{"formula": "fluorite-type nickel disilicide", "xc": "r²SCAN", "enthalpy of formation [eV atom⁻¹]": -0.35, "experiment": "formation enthalpy -86.5 kJ/mol (298 K)"}
{"formula": "LiZnN", "sg": "F-43m", "xc": "r²SCAN", "computed VBM–CBM gap [eV]": 1.05, "experiment": "band gap 1.91 eV (at an unstated temperature)"}
{"formula": "TaIrO4", "sg": "I41md", "xc": "HSE", "computed VBM–CBM gap [eV]": 2.51}
{"formula": "LuBa3LiSi2N6", "sg": "Cc", "xc": "r2SCANh", "net magnetization [Bohr magnetons per atom]": 0.00}
{"formula": "(0 1 0) CoRb2Se2 surface", "sg": "Ibam", "xc": "the study of adsorption in HSE06 (starting from r2SCAN+rVV10's structures)", "HSE06 adsorption energy of H [eV]": 1.38}
{"formula": "(10-14) ZrLaN2 surface", "sg": "R-3m", "xc": "r²SCAN", "γ_surf [J/m2]": 1.05}
{"formula": "BaSrSb2O6", "sg": "R3", "xc": "r²SCAN", "enthalpy of formation [eV atom⁻¹]": -2.18}
{"formula": "Ni8IrAl8Si2", "sg": "R-3m", "xc": "GGA-PBEsol", "mass density [g/cc]": 6.69, "formation energy with respect to competing phases [meV/atom]": 28, "Fermi-level density of states [per eV per atom]": 0.28}
{"formula": "Cs2AuI5", "sg": "I4mm", "xc": "HSE", "computed minimum direct band gap [eV]": 1.20}
{"formula": "Ga5Co4K", "sg": "P4/nmm", "xc": "r2SCAN+rVV10", "B0 [GPa]": 38}
{"formula": "LaNiIrGa2", "sg": "P4/nmm", "xc": "r²SCAN", "computed VBM–CBM gap [eV]": 0.00}
{"formula": "Ca2HfZrO6", "sg": "R3", "xc": "r2SCAN, of the electrons alone, at long wavelengths", "n_max − n_min": 0.035, "refractive index n": 2.017}
{"formula": "(0001) magnesium bismuthate surface", "sg": "P-31m", "xc": "r²SCAN", "ionization potential [eV]": 8.54}
{"formula": "ULi4O5", "sg": "I4/m", "xc": "r2SCAN+rVV10", "mass density [g/cc]": 5.86, "formation energy with respect to competing phases [meV/atom]": -33, "E_coh per atom [eV atom⁻¹]": 5.41}
{"formula": "KFeSi3O8", "sg": "P3", "xc": "r2SCAN+U", "mass density [g/cc]": 2.65, "formation energy with respect to competing phases [meV/atom]": 41, "experiment": "KFeSi3O8 (Fe-microcline, P-1): density 2.727 g/cm³ (298 K, X-ray diffraction)"}
{"formula": "X1-holmium monosilicate", "xc": "r²SCAN", "remark": "4f moments left out", "net magnetization [Bohr magnetons per atom]": 0.00}
{"formula": "Ca9Zn(AsO4)6(O2)", "sg": "P1", "xc": "r2SCAN+rVV10", "mass density [g/cc]": 3.89, "formation energy with respect to competing phases [meV/atom]": 23, "E_coh per atom [eV atom⁻¹]": 5.14}
{"formula": "AgBa5Si2O", "sg": "I4/mcm", "xc": "r2SCAN+rVV10", "mass density [g/cc]": 4.87, "formation energy with respect to competing phases [meV/atom]": 94, "E_coh per atom [eV atom⁻¹]": 3.87, "Fermi-level density of states [per eV per atom]": 0.54}
{"formula": "HgLi6Si3Te2S8", "sg": "C2", "xc": "HSE", "computed VBM–CBM gap [eV]": 3.15}
{"formula": "(10-12) HfSm2N3 surface", "sg": "P-3m1", "xc": "r²SCAN", "remark": "on (10−12), N next to Hf, H to Hf and N", "dissociation barrier of adsorbed NH3 (r2SCAN) [eV]": 0.44, "transition-state (TS) energy for NH3 splitting at the r2SCAN level [eV]": -0.32}
{"formula": "CaTl4Te3", "sg": "I4/mcm", "xc": "r2SCAN+rVV10", "enthalpy of formation [eV atom⁻¹]": -0.72}
{"formula": "As23Se2S24Br23", "sg": "P1", "xc": "HSE06+D3", "enthalpy of formation [eV atom⁻¹]": -0.26}
{"formula": "Pb3LiSiSe4Cl3", "sg": "P63", "case": "substitutional arsenic on the selenium site", "xc": "the study of a defect (r2SCAN, against HSE06's band edges, with one trapped carrier's self-interaction removed)", "ΔHf of the defect at EF = E_VBM + Eg/2 in its most favorable growth limit [eV]": 0.69, "acceptor-related emission peak energy [eV]": 1.66}
{"formula": "Ti2W2Au2C3", "sg": "P-3m1", "xc": "r²SCAN", "V/N [Å³/atom]": 12.5}